Computed values

r²SCAN+D3(BJ) gives In2SSe [P-3m1, #164] (remark: doubtful: it includes the strain energy of another functional's geometry) an enthalpy of formation of -0.70 eV/atom. DFT-PBE gives AuPt (11-20) [P-6m2, #187] (6.9 Å thick layer) (remark: doubtful: it includes the strain energy of another functional's geometry) a specific surface energy of 1.32 J/m^2. PET-MAD-S 1.6+D3(BJ) (machine-learned potential) predicts that tetragonal scheelite BiO4V (001) (5.8 Å thick layer) has a specific surface energy of 0.57 J/m^2. In experiments on InP (P63mc), the band gap is 1.42 eV (nanostructure, 300 K, photoluminescence). DFT (LDA) predicts that WZ InP (10-10) (7.3 Å thick layer) has a theoretical Eg (direct) of 1.250 eV.